Simulation summary

formula, symmetry, system, functional, remark, result, experiment
CuAu-ordered Ga₀.₅Al₀.₅N, P4̄m2, -0.5% biaxial strain in the (001) plane, PET-MAD-S 1.6 (machine-learned potential), -, strain energy per atom 0.494 meV atom⁻¹; mean biaxial stress (tension positive) -1.461 GPa, -
rhombohedral ordered ZnS₀.₅Te₀.₅, R3m, +0.75% biaxial strain in the (0001) plane, DFT-PBE, -, calculated band gap 0.42 eV, unstrained ZnS0.5Te0.5 (alloy): band gap 2.36 eV
cubic Sr₃NSb, Pm3̄m, on the lattice of Ca3NSb, DFT-PBEsol, -, min. optical phonon freq. at Γ (imag. as negative) 72.76 1/cm, -
wurtzite ZnO, P6₃mc, -2.4% biaxial strain in the (0001) plane, r²SCAN+rVV10, -, calculated E_g (direct) 1.149 eV, "unstrained ZnO (wurtzite, P63mc): band gap 3.37 eV (bulk)"
hexagonal PbS, P6₃/mmc, -, DFT-PBEsol, -, heat of formation -0.50 eV atom⁻¹, "PbS (galena, Fm-3m): formation enthalpy -98.3 kJ/mol (298.15 K)"
K2S, Fm-3m, -, DFT-PBEsol, -, mean atomic volume 32.6 Å³/atom, volume 33.65 Å³/atom (diffraction)
tetragonal Mg₂AgPdSb₂, P4̄m2, -, DFT (LDA), doubtful, D(E) averaged from about 0.4 eV below to about 0.4 eV above E_F 0.309 states/eV per atom, -
tetragonal HfH₂, -, -, DFT-PBEsol, -, elastic stiffness constant C33 183.5 GPa; elastic stiffness constant C44 43.56 GPa; ħω_p (directional average) 4.035 eV; Drude plasma frequency for light polarized in the basal plane 3.991 eV; intraband plasma energy for polarisation parallel to the c axis 4.122 eV; ⟨ρλ⟩ (orientational average) 18.81 10⁻¹⁶ Ω m², -